## CdEu (space group R3̄m, No. 166), using the CaCd cell parameters
PBEsol results
remark: doubtful
density of states within about 0.2 eV of the Fermi level: 1.800 states/eV per atom
spin polarisation near the Fermi level: 53.24 %

## NaPdSi2 (space group Cmcm)
optB88-vdW results
density of states within about 0.2 eV of the Fermi level: 0.442 states/eV per atom

## Ni₂ThGe₂ (space group I4/mmm, No. 139), +1.5% biaxial strain in (001), no Poisson relaxation
LAK results
density of states within about 0.2 eV of the Fermi level: 0.526 states/eV per atom

## Ru₂BiKO₆ (space group Imm2, No. 44), [001] axis strained uniaxially by -1.5%
vdW-DF-C09 results
density of states within about 0.2 eV of the Fermi level: 0.607 states/eV per atom
spin polarisation near the Fermi level: -15.41 %
largest spin moment on one atom: 1.033 μB

## BeAl (space group P-6m2), at 4 GPa
LAK results
density of states within about 0.2 eV of the Fermi level: 0.360 states/eV per atom
mean Fermi velocity: 12.56 10⁵ m/s

## SnPb2Ge3 (space group I-4m2), +1.5% uniaxial strain along [100]
PBEsol results
density of states within about 0.2 eV of the Fermi level: 0.138 states/eV per atom
energy relative to the unstrained cell: 1.152 meV/atom
uniaxial stress, positive in tension: 0.856 GPa

## germanium(II) sulfide (space group P6₃/mmc, No. 194)
r2SCAN+rVV10 results
density of states within about 0.2 eV of the Fermi level: 0.125 states/eV per atom
energy relative to the Pnma structure: 198.1 meV/atom

## NbAlAs₂Cl₂ (space group P2/m, No. 10)
r2SCAN+rVV10 results
density of states within about 0.2 eV of the Fermi level: 0.436 states/eV per atom

## Mo₃W₂Nb (space group C2/m, No. 12), (010) biaxial strain, ε = +0.8%
r2SCAN results
density of states within about 0.2 eV of the Fermi level: 0.435 states/eV per atom
energy relative to the unstrained cell: 2.610 meV/atom
mean in-plane stress, positive in tension: 3.286 GPa

## Al4AsPS3 (space group P-6m2)
PBE results
density of states within about 0.2 eV of the Fermi level: 0.165 states/eV per atom

## PtCuSn2 (space group P-3m1), +1.6% biaxial strain in the (0001) plane
PBEsol results
density of states within about 0.2 eV of the Fermi level: 0.404 states/eV per atom
mean Fermi velocity: 8.536 10⁵ m/s
mean in-plane stress, positive in tension: 2.782 GPa

## tantalum disilicide (space group I4/mmm, No. 139)
r2SCAN+rVV10 results
density of states within about 0.2 eV of the Fermi level: 0.261 states/eV per atom
mean Fermi velocity: 8.016 10⁵ m/s
shear modulus (Hill average): 155.9 GPa
Young's modulus (Hill average): 368.8 GPa
elastic constant C11: 294.5 GPa
elastic constant C12: 144.3 GPa
experiment: TaSi2 (P6222): Young's modulus 357 GPa; TaSi2 (P6422): shear modulus 151 GPa (295 K, resonant ultrasound spectroscopy)